Ba4Si23 (Pm-3n): theory against experiment

Bulk modulus
- lab: 67 GPa (Type I clathrate, neutron diffraction)
- lab: 93 GPa (type-I clathrate, Murnaghan fit of P-V data)
- calculated, r²SCAN: 81.2 GPa

Thermal expansion at 300 K
- lab: 12 10⁻⁶/K (type-I clathrate, 300 K, dilatometry)
- calculated, r²SCAN, quasi-harmonic to first order: 14.25 10⁻⁶/K
- calculated, r²SCAN: 16 10⁻⁶/K

Debye temperature
- lab: 370 K (clathrate type-I, calorimetric, heat capacity)
- calculated, r²SCAN: 422 K

Band gap
- lab: 0 eV (a metal, no gap)
- calculated, r²SCAN: 0.00 eV